Calculated properties

Formula	Space group	Functional	Atomic volume [Å3/atom]	experimental value
AgGa3Sr	No. 107	r²SCAN	21.3	-
Al5AuLa	No. 123	r²SCAN	20.1	-
lithium hydrogen tartrate (C4H5LiO6)	No. 4	r2SCAN+rVV10	9.1	volume 9.36 Å³/atom (120 K, diffraction)
CInNbTa	No. 187	r²SCAN	15.7	-
HfMgZn2	No. 123	r²SCAN	17.4	-
Cl8Hg2KRu	No. 2	r2SCAN+rVV10	26.9	-
Co2LiN3Sr2	No. 15	r²SCAN	14.8	-
ClI2Rb3	No. 164	r2SCAN+rVV10	43.6	-
Al12GaMg16	No. 160	r²SCAN	19.6	-
AgAu6Ca3Ge4	No. 44	r²SCAN	20.0	-
AuMg6Pd2	No. 136	r²SCAN	18.0	-
Pt5Zr3	No. 123	r²SCAN	17.8	-